Calculated properties

Within MACE-MPA-0 (machine-learned potential), ReFeRhGe (F-43m) (remark: doubtful: the cell is unstable against strain in DFT) is found to have an elastic constant C11 of 143.0 GPa, an elastic constant C12 of 250.6 GPa and an elastic constant C44 of 12.15 GPa.

Within rVV10, CCl₃F₃Si (C2/m) is found to have a volume of 20.2 Å³/atom. In experiments on it, the volume is 21.24 Å³/atom (diffraction).

Within DFT (r2SCAN), C14H18Br2At2N2 (P-1) (at 4.5 GPa) is found to have a volume of 10.1 Å³/atom.

Within DFT (r2SCAN), scheelite-type YVO4 (I41/a) (-1.5% uniaxial strain along [001]) (remark: doubtful) is found to have a hole mass (harmonic mean over directions) of 2.216 m_e.

BeAs₂ (C2/c) (at p = 16 GPa) was studied in hybrid DFT (HSE06), where its computed band gap equals 0.87 eV.

Within DFT (PBEsol), Fe₆AlSi (P4/mmm) is found to have a bulk modulus of 198 GPa.

Within SG4, Li₁₀Zn₄O₉ (P4₂/nmc) (biaxially strained by +0.5% in the (001) plane) is found to have a hole mass (harmonic mean over directions) of 1.706 m_e.

Within DFT (PBEsol), TaNi2 (Fd-3m) is found to have a volume of 12.5 Å³/atom. Experimentally, TaNi2 (I4/mmm) has a volume of 13.23 Å³/atom (diffraction).